We ran DFT-r2SCAN on tetragonal ordered Sn0.25Si0.25Ge0.5 (space group P-4m2) (pressure: 0.5 GPa) and found that its volume strain εV is -0.741 %.
When CaLaSi2 (space group Amm2) is calculated with SCAN, the formation energy is -0.7 eV/atom.
When L21 TiPd2Sn is calculated with DFT-r2SCAN, the wavenumber of the lowest-lying optical phonon at the Brillouin zone centre (negative if imaginary) is 88.02 cm⁻¹.
We ran rVV10 on trigonal ordered Hf0.5Zr0.5STe (space group P-3m1) (+1.5% equibiaxial strain in (0001), other strain components zero) and found that its density of states N(E) averaged over approximately EF ± 0.2 eV is 0.341 states/eV per atom and its average in-plane stress (σxx + σyy)/2 (tensile > 0) is 1.748 GPa.
We ran MS2 on Ti4AuZnC2 (space group P-6m2) and found that its formation energy is -0.6 eV/atom.
We ran DFT-r2SCAN on triclinic Ag2HgSnS2TeSe (space group P1) and found that its maximum zone-centre phonon frequency ω_max of the modelled cell is 322.9 cm⁻¹ and its mixing energy relative to Ag2HgSnS2Se2 and Ag2HgSnS2Te2 in the C2 structure is 2.142 meV atom⁻¹.
We ran B1WC on orthorhombic Tl4InP3S3 (space group Pmm2) and found that its calculated E_gap is 0.8 eV.
When tetragonal NbTi2Mo5 (space group I4/mmm) (keeping the NbW2Mo5 lattice) is calculated with DFT-PBEsol, the resistivity ρ at 300 K is 9 μΩ-cm.
We ran DFT-PBEsol on trigonal ordered Cd0.5Hg0.25Zn0.25Te (space group P3m1) (strained +2.25% in shear between [0001] and [11-20]) and found that its wavenumber of the lowest-lying optical phonon at the Brillouin zone centre (negative if imaginary) is 19.43 cm⁻¹.
When L10 FePt (space group P4/mmm) is calculated with DFT (LDA), the wavenumber of the lowest-lying optical phonon at the Brillouin zone centre (negative if imaginary) is 173.8 cm⁻¹.
When La2YF3Br6 (space group C2/m) is calculated with rVV10, the formation energy is -2.9 eV/atom.
When monoclinic Sr4YSc7O16 (space group Pm) (pressure: 4 GPa) is calculated with B1WC, the calculated min. direct gap is 4.946 eV.
When tetragonal VPt (space group P4/mmm) is calculated with DFT (LDA) (remark: without LO-TO splitting), the maximum zone-center phonon frequency (no LO-TO splitting) is 234 cm⁻¹.
When tetragonal BeCu2Br4 (space group I-42m) is calculated with PBEsol+D3(BJ), the harmonic mean of the directional hole effective masses is 1.262 m_0.
When chalcopyrite CuAlSe2 is calculated with SevenNet-0 (machine-learned potential), the atomic volume is 22 Å^3/atom. In the lab, CuAlSe2 (I-42d) shows a volume of 21.54 Å³/atom (diffraction).
We ran DFT-HSE06 on rhombohedral IrPt (space group R-3m) and found that its density of states N(E) averaged over approximately EF ± 0.2 eV is 0.987 states/eV per atom and its ⟨vF⟩ is 6.104 10⁵ m/s.
We ran MS1 on Ba4SbTe2Cl (space group I4/mmm) (remark: doubtful) and found that its electron band mass is 0.41 m_0.
When triclinic MgZn2In2Se6 (space group P1) ((100) in-plane biaxial strain of +1%) is calculated with DFT-PBEsol, the atomic volume is 26 Å^3/atom.
When MgHfRuRh (space group F-43m) is calculated with DFT-r2SCAN, the resistivity ρ at 300 K is 8 μΩ-cm.
We ran PET-MAD-S 1.6+D3(BJ) (machine-learned potential) on GaAlN2 (space group P3m1) and found that its formation energy is -1.2 eV/atom.
We ran DFT-HSE06 on trigonal ZrTaSe2Te2 (space group P3m1) and found that its calculated E_gap is 0.0 eV.
When tetragonal Co2PtNi (space group I4/mmm) ((100) in-plane biaxial strain of -3%) is calculated with LDA (VWN), the magnetic moment per atom is 1.1 μB/atom.
We ran DFT-PBEsol on orthorhombic NbPt2 (space group Immm) (under uniaxial strain of +3% in the [010] direction) (remark: without LO-TO splitting) and found that its maximum zone-center phonon frequency (no LO-TO splitting) is 189 cm⁻¹.
We ran DFT-r2SCAN on hexagonal ZnMoN2 (space group P6_3/mmc) and found that its harmonic mean of the directional hole effective masses is 0.796 m_0.
When PtSBr2 (space group P21/m) (-1% biaxial strain in the (100) plane) is calculated with DFT (LDA), the total energy per atom referenced to zero strain is 0.872 meV atom⁻¹ and the average in-plane stress (σxx + σyy)/2 (tensile > 0) is -0.622 GPa.
When KErPo2 (space group P63/mmc) is calculated with DFT-r2SCAN (remark: doubtful), the density of states N(E) averaged over approximately EF ± 0.2 eV is 1.310 states/eV per atom.
We ran mBEEF on Ca3La3AlGa2Si3 (space group C2) (remark: doubtful: it includes the strain energy of another functional's geometry) and found that its formation energy is -0.6 eV/atom.
We ran DFT-PBEsol on GeCu2O4 (space group Fddd) (remark: doubtful: it relaxed to a cell whose proportions differ from the given one's by over 8%) and found that its magnetic moment per atom is 0.0 μB/atom.
When trigonal LaYZn2In2 (space group P-3m1) is calculated with DFT-r2SCAN, the density of states N(E) averaged over approximately EF ± 0.2 eV is 0.521 states/eV per atom, the G_VRH is 44.76 GPa, the polycrystalline Young's modulus (Hill) is 109.1 GPa, the elastic constant C11 is 139.4 GPa, the elastic constant C12 is 40.32 GPa and the elastic constant C13 is 39.08 GPa.
We ran CHGNet 0.3.0+D3(BJ) (machine-learned potential) on tetragonal Br (space group I4/m) (remark: doubtful: it relaxed to a cell whose proportions differ from the given one's by over 8%) and found that its wavenumber of the lowest-lying optical phonon at the Brillouin zone centre (negative if imaginary) is -25.38 cm⁻¹.
When monoclinic SrPbCdO2ICl (space group Cm) is calculated with DFT-PBEsol, the calculated E_gap is 2.7 eV.
We ran rVV10 on monoclinic Se (space group C2/m) and found that its wavenumber of the lowest-lying optical phonon at the Brillouin zone centre (negative if imaginary) is 62.57 cm⁻¹.